With WC, we obtain for zinc-blende ZnS (-3% biaxial strain in the (001) plane) an electron effective mass of 0.17 electron masses. As measured, unstrained ZnS (F-43m) has an electron mass of 0.2 m_e (infrared cyclotron resonance in pulsed fields). With PET-OMAD-S (machine-learned potential), we obtain for ordered Ge0.5Si0.5O2 [I-4, tetragonal] a volume of 15.5 Å³ per atom. Calculations on HfGeN2 [R3m, rhombohedral] with GGA-PBEsol yield a volume of 13.0 Å³ per atom. Calculations on Cu3Au-type ScPt3 (+4.5% uniaxial strain along [001], other dimensions held) with PET-MAD-S 1.6 (machine-learned potential) yield an energy relative to the unstrained cell of 23.05 meV/atom and a uniaxial stress, positive in tension of 10.13 GPa. Calculations on cubic BaCl2 [Fm-3m] with PBEsol+D3 yield a hole mass (harmonic mean over directions) of 1.072 m_e. With GGA-PBEsol, we obtain for MgZn2O3 [I-4m2, tetragonal] (+1% biaxial strain in the (100) plane) a volume of 12.0 Å³ per atom. With r²SCAN, we obtain for V3Ir [Pm-3n] (on the lattice of Ti3Ir) a density of states within about 0.2 eV of the Fermi level of 0.630 states/eV per atom. Calculations on scheelite-type HfSiO4 [I4_1/a, tetragonal] with GGA-PBEsol yield a shear modulus (Hill average) of 119.1 GPa, a Young's modulus (Hill average) of 309.5 GPa, an elastic constant C11 of 467.8 GPa, an elastic constant C12 of 198.8 GPa and an elastic constant C13 of 158.7 GPa. Experimentally, HfSiO4 (I41/amd) has a Young's modulus of 297 GPa (powder, nanoindentation).